First-principles data

Q: What does r2SCAN+D3(BJ) give for 3R-TaSe2 (R3m) (at 4 GPa)?
A: The theoretical band gap is 0.0 eV.
Measurements on TaSe2 (R3m) at ambient pressure find a band gap of 0 eV (a metal, no gap).